[DFT-r2SCAN] Be13C5N2 (P4/mmm): formation energy = -0.47 eV per atom
[DFT-HSE06] CaF2 (P42/mnm): calculated band gap = 8.98 eV [expt.: CaF2 (Fm-3m): band gap = 12.0 eV]
[DFT-r2SCAN] MoSc23Se24S24 (P1): shear modulus = 31 GPa, Young's modulus = 78 GPa
[r²SCAN+rVV10] MgZrSb2 (R-3m): density = 5.84 g/cm³, energy above competing phases = 111 meV/atom, cohesive energy = 3.87 eV/atom, states at Fermi level = 0.27 per eV per atom
[r²SCAN+rVV10] RbReO4 (I41/a): bulk modulus = 27 GPa [expt.: bulk modulus = 19.5 GPa (synchrotron powder XRD in a diamond-anvil cell)]
[r²SCAN+U] Y5W4Mo2O26 (P-1): net magnetic moment = 0.00 μB per atom
[r²SCAN+rVV10] Ir2Os (P3112), (11-21) face: surface energy = 3.21 J/m²
[DFT-r2SCAN] V26Sc6C27 (Pm-3m): calculated band gap = 0.00 eV
[r²SCAN+rVV10] Be2Hg16GdLiSe20 (P-4) (remark: the magnetic order is undecided): largest atomic moment = 7.00 μB, magnetisation = 0.07 T, lead of parallel spins over the best other order = -3 meV per magnetic atom
[r²SCAN+rVV10] InPS4 (I-4): net magnetic moment = 0.00 μB per atom
[r²SCANh] Mo7OsIn16O48 (Cmmm): volume = 12.2 Å³ per atom
[DFT-r2SCAN] Ir15TbLa16O48 (P-1), (01-2) face (remark: may be polar): surface energy = 1.57 J/m²
[DFT-r2SCAN] Cd2Zn4N3H6F9 (P21), (010) face: surface energy = 0.42 J/m²
[RPBE against the same mixture] Zr3Pt3Sb4 (I-43d), compare: mixture: energy in RPBE above the mixture of its competing phases = 62 meV per atom
[DFT-r2SCAN] AlGaOs (Fdd2), (111) face (remark: may be polar): surface energy = 2.07 J/m²
[DFT-HSE06] LaBiO3 (R-3m): calculated least direct gap = 3.44 eV